Calculated properties

KRb2TeH (#123), uniaxial strain ∥ [100]: +1%
functional: HSE06 hybrid DFT
calculated energy gap: 3.22 eV

ScRbTe2 (#166), uniaxial strain ∥ [1-100]: -0.5%
functional: WC
calculated energy gap: 0.93 eV

AgInCu (#11)
functional: r²SCAN+SOC
E_form: 0.03 eV per atom

NiTi (#62)
functional: r2SCAN meta-GGA
remark: doubtful
bulk resistivity at room temperature: 65.8 micro-ohm cm
experimental value: NiTi (phase not stated): resistivity = 100 μΩ cm

GaIn5As2Sb4 (#5), +4.5% (001) biaxial strain
functional: SOGGA
calculated energy gap: 0.00 eV

SnCa2Sb2 (#71)
functional: r2SCAN meta-GGA
mass density: 4.983 g/cc
mean NN distance: 3.155 Å
unit-cell edge length a: 4.400 Å
b-axis lattice constant: 7.409 Å
lattice parameter c: 9.045 Å
mean bond length between the Sn site and its 8 nearest neighbours: 3.237 Å

TlGeP (#156)
functional: PET-MAD-S 1.6 (machine-learned potential)
stiffness matrix element C44: 24.81 GPa
Hill-averaged Poisson ratio: 0.293
polycrystalline longitudinal elastic wave velocity vl: 3.779 km/s
polycrystalline shear wave velocity: 2.046 km/s
θD^el: 229.0 K

In3Ni2 (#164), uniaxial strain ∥ [11-20]: +0.8%
functional: GGA-PBEsol
average volume per atom: 17.4 Å^3/atom
experimental value: unstrained In3Ni2 (P-3m1): volume = 17.65 Å³/atom (diffraction)

GaZnLa (#44)
functional: r²SCAN+D3(BJ)+SOC
calculated energy gap: 0.00 eV

AuPdAgZr (#47)
functional: DFT-LDA
E_form: -0.31 eV per atom

VMoN2 (Pnnm), on the lattice of NbMoN2
functional: GGA-PBEsol
electronic DOS in a window of about ±0.2 eV centered on the Fermi energy: 0.558 states/eV per atom

Al4Pt3Co (#146), pressurized to 1.5 GPa
functional: GGA-PBEsol
min. optical phonon freq. at Γ (imag. as negative): 99.53 cm⁻¹